{"formula": "monoclinic RbNaFe2O4", "sg": "P21", "xc": "DFT-PBE", "formation enthalpy [eV atom⁻¹]": -1.5}
{"formula": "monoclinic WO3 (tungstia)", "sg": "P21/c", "experiment": "WO3 (monoclinic, P21/c): formation enthalpy = -842.7 kJ/mol (298 K)", "xc": "r2SCAN+rVV10", "formation enthalpy [eV atom⁻¹]": -2.3}
{"formula": "trigonal Li2TiF6 (lithium hexafluorotitanate)", "sg": "P-31m", "experiment": "Li2TiF6 (P42/mnm): volume = 10.64 Å³/atom (diffraction)", "xc": "the RPA on the volume (on PBEsol's orbitals)", "equilibrium volume V0 within the random phase approximation (RPA) [A^3/atom]": 10.14}
{"formula": "hexagonal TaMoC2", "sg": "P63/mmc", "xc": "DFT-PBE", "formation enthalpy [eV atom⁻¹]": -0.1}
{"formula": "trigonal LiCoS2", "sg": "P-3m1", "xc": "DFT-r2SCAN", "magnetic moment [Bohr magnetons per atom]": 0.0}
{"formula": "orthorhombic LuBiCl6", "sg": "Amm2", "xc": "G0W0 with spin-orbit coupling", "calculated bandgap energy [eV]": 4.1}
{"formula": "tetragonal Mn2Co3NiGe2", "sg": "P-4m2", "case": "transition: Curie", "xc": "PBE force theorem, mean field", "Curie temperature TC in the mean-field approximation (force theorem) [K]": 1115}
{"formula": "monoclinic Na2LiAlF6", "sg": "P21/c", "xc": "PBE0", "calculated smallest direct gap [eV]": 10.55, "volumetric mass density [g/cm3]": 3.05, "energy relative to competing phases [meV atom⁻¹]": 12}